formula & symmetry & system & theory & remark & result & observed \\
\hline
Rh2SnSb & Pmc21 & - & r2SCAN+rVV10, from the Fermi surface & - & mean plasma frequency 3.54 eV & - \\
La4C5Cl2 & C2/m & - & r²SCAN & - & volume 20.8 Å³/atom & - \\
Cd3BeS4 & P-43m, cubic & carriers: holes & PBEsol, with the gap widened to HSE06's & - & electronic permittivity with the gap widened to HSE06's 5.2; static permittivity with the gap widened to HSE06's 8.9 & - \\
CsCu5S3 & Pmma & - & HSE & - & calculated least direct gap 1.26 eV & band gap 1.41 eV (UV-vis diffuse reflectance) \\
Pr5As4S & I4/m, tetragonal & (001) surface plane & r²SCAN & - & work function 3.29 eV & - \\
Sr2CoGe2O7 & P-421m & - & HSE06, on the structure from r2SCAN+U & - & electronic permittivity 2.98 & - \\
Cu2ZnSiSe2S2 & P1, triclinic & - & r²SCAN & - & net magnetic moment 0.00 μB/atom & - \\
Sc4TiN5 & I4/m, tetragonal & - & r²SCAN & - & density 4.54 g/cm³; energy above competing phases 7 meV/atom; cohesive energy 6.60 eV/atom; states at Fermi level 0.18 per eV per atom & - \\
Cu2MgSiSe2S2 & C2 & (100) surface & r2SCAN+rVV10 & - & surface energy 0.52 J/m2 & - \\
CaPdGa & Pnma, orthorhombic & - & r²SCAN & - & volume 20.1 Å³/atom & - \\
Ag2CdSiTe4 & I-42m, tetragonal & (001) surface plane & r²SCAN & - & ionization energy 5.10 eV & - \\
Er3Rh3Ga8 & Immm & - & r²SCAN & 4f moments left out & net magnetic moment 0.00 μB/atom & - \\